Computed values

SG4 gives monoclinic TaNbI₆Br₂ (space group C2) (uniaxial [010] strain of +1.5%, laterally clamped) a theoretical smallest direct gap of 0.455 eV.
DFT-HSE06 gives CdHg3Zn4Se8 (space group P3m1) (-1.6% biaxial strain in the (10-10) plane) a theoretical smallest direct gap of 0.703 eV, an energy relative to the unstrained cell of 3.779 meV/atom and a mean in-plane stress, positive in tension of -1.446 GPa.
DFT-HSE06 gives orthorhombic-I HfO2 (space group Pbca) (+1% uniaxial strain along [100]) a theoretical smallest direct gap of 6.098 eV. As measured, unstrained HfO2 (monoclinic, P21/c) has a smallest direct gap of 5.61 eV (powder, 300 K, diffuse reflectance).
DFT-HSE06 predicts that monoclinic mercuric cyanamide (HgCN₂) (space group P2₁/c) (at 8 gigapascals) has a theoretical smallest direct gap of 2.910 eV.
DFT-HSE06 predicts that RbTe (space group P-62m) (at 0.5 GPa) has a theoretical smallest direct gap of 1.790 eV and a hole mass (harmonic mean over directions) of 1.266 m_e.
DFT-HSE06 predicts that triclinic Li₂BeSiTe₄ (space group P1) has a theoretical smallest direct gap of 1.384 eV and a hole mass (harmonic mean over directions) of 0.594 m_e.
DFT (LDA) predicts that tetragonal zinc titanium nitride (ZnTiN₂) (space group I4̄2d) has a theoretical smallest direct gap of 2.452 eV.
DFT-HSE06 gives monoclinic KBe₂F₅ (space group C2) (+0.5% axial strain in the [001] direction) a theoretical smallest direct gap of 9.477 eV, an energy relative to the unstrained cell of -0.061 meV/atom and a uniaxial stress, positive in tension of 0.132 GPa.
DFT-HSE06 predicts that rhombohedral Pb₇SSe₄Te₂ (space group R3̄m) has a theoretical smallest direct gap of 0.921 eV.
DD-RSH-CAM gives rhombohedral Ag₃NbSeTe₃ (space group R3m) a theoretical smallest direct gap of 2.325 eV.
DFT-HSE06 predicts that orthorhombic ordered Sn₀.₇₅Ge₀.₂₅O₂ (space group Immm) (-2.4% biaxial (001) strain at constant perpendicular cell length) has a theoretical smallest direct gap of 3.631 eV, a median energy of the optical transitions of 12.35 eV, an energy relative to the unstrained cell of 28.55 meV/atom and a mean in-plane stress, positive in tension of -17.34 GPa.
DFT-HSE06 predicts that monoclinic Al₅BN₅P (space group Cm) has a theoretical smallest direct gap of 1.762 eV.
WC predicts that rhombohedral Al₂B₃P₄As (space group R3m) has a theoretical smallest direct gap of 1.439 eV.
BLYP predicts that CdSnO3 (space group Pnma) has a theoretical smallest direct gap of 0.885 eV. Measurements on it find an optical gap of 3.0 eV (at an unstated temperature).
GLLB-SC predicts that monoclinic SrTi₃O₇ (space group P2₁/m) (+1% axial strain in the [100] direction) has a theoretical smallest direct gap of 4.653 eV.
r²SCAN0 predicts that TlGaSeTe (space group P-6m2) (-1.5% biaxial strain in the (0001) plane) has a theoretical smallest direct gap of 0.999 eV.
DFT-HSE06 gives rhombohedral Pb₂CdSnS₄ (space group R3m) (cell parameters taken from Pb₂CdSnSe₄) a theoretical smallest direct gap of 1.558 eV.
DFT-HSE06 gives orthorhombic magnesium aluminium oxide (MgAl₂O₄) (space group Cmcm) (+3.6% biaxial (001) strain at constant perpendicular cell length) a theoretical smallest direct gap of 6.307 eV.
B3LYP gives tetragonal Al₄CN₂Se (space group I4̄2m) a theoretical smallest direct gap of 2.035 eV.
TASK gives Ga3Al4As6Sb (space group Imm2) a theoretical smallest direct gap of 1.728 eV.
revM11 predicts that monoclinic ScS₂ (space group C2/m) has a theoretical smallest direct gap of 7.663 eV.
DFT-PBEsol gives CsNaZnS2 (space group C2/c) a theoretical smallest direct gap of 2.454 eV.
DFT-HSE06 predicts that trigonal AlSiO₃ (space group P3̄1m) has a theoretical smallest direct gap of 7.188 eV and a hole mass (harmonic mean over directions) of 0.791 m_e.
evGW0@r²SCAN gives rhombohedral Na₄CdAs₂ (space group R3̄m) (+2.4% biaxial (0001) strain at constant perpendicular cell length) a theoretical smallest direct gap of 1.506 eV.